Ba3NiSb2O9 (space group P63mc)
functional: GGA-PBE
atomic volume: 14 Å^3/atom
observed: volume = 14.15 Å³/atom (diffraction)

monoclinic Al4 W1 (space group Cm)
functional: optB88-vdW
a: 5.282 Å
unit-cell parameter b: 17.855 Å
lattice parameter c: 5.251 Å
crystallographic angle β: 100.15 deg

zabuyelite (Li2CO3)
functional: r2SCANh
calculated direct band gap: 7.05 eV
observed: optical gap = 7.5 eV (roughly, between 7.1 and 7.6 eV by the onset's assumed shape, at 295 K, by reflection electron energy loss spectroscopy)

rhombohedral Al2 Li3 (space group R-3m)
functional: AM05
atomic volume: 16 Å^3/atom

tetragonal O1 Pb1 (space group P4/nmm)
functional: GGA-PBE
high-frequency dielectric constant ε∞: 5.56

defect chalcopyrite HgGa2S4
functional: HSE
E_form: -0.7 eV/atom

BaSO4 (space group Pnma)
functional: B3LYP
orientation-averaged shear modulus G: 11.0 GPa
aggregate Young's modulus: 30.7 GPa
aggregate Poisson's ratio: 0.399
elastic modulus C11: 83.3 GPa
elastic modulus C12: 41.2 GPa
elastic modulus C13: 34.4 GPa
observed: shear modulus = 23.8 GPa (barite, isotropic polycrystal average), Young's modulus = 57.8 GPa (barite, polycrystal, natural massive barite), Poisson's ratio = 0.31 (barite)

hcp Y (space group P6_3/mmc)
functional: GGA-PBEsol
local spin moment on Y: 0.00 Bohr magnetons

half-Heusler HfCoSb (space group F-43m)
functional: GGA-PBE
orientation-averaged shear modulus G: 82.3 GPa
aggregate Young's modulus: 207 GPa
aggregate Poisson's ratio: 0.256
elastic modulus C11: 272 GPa
elastic modulus C12: 75.3 GPa
elastic modulus C13: 75.3 GPa
observed: Young's modulus = 192 GPa (half-Heusler, polycrystal, spark plasma sintered, PEM)

BaEu2ZnO5 (space group Pnma)
functional: BLYP
E_form: -2.6 eV/atom

Pb2NbO2(SeO3)2Cl (space group P21)
functional: GGA-PBE
a: 8.931 Å
unit-cell parameter b: 5.497 Å
lattice parameter c: 10.980 Å
crystallographic angle β: 112.86 deg

monoclinic ZnWO4
functional: HSE
static k value: 18
observed: static permittivity = 15 (microwave permittivity)